Simulation summary

Sc2AsPS8 (P1) by PET-OMAD-S+D3(BJ) (machine-learned potential) -> cell volume per atom 20.2 Å^3/atom
KHfTe2 (R3m) by BEEF-vdW -> cell volume per atom 32.1 Å^3/atom
Ni3Nb (P63/mmc) by r2SCAN+rVV10 -> cell volume per atom 11.9 Å^3/atom [experimental value: Ni3Nb (Pmmn): volume = 12.32 Å³/atom (diffraction)]
Pd4Rh (C2/m) by DFT-PBEsol (remark: doubtful: it relaxed to a cell whose proportions differ from the given one's by over 8%) -> cell volume per atom 14.3 Å^3/atom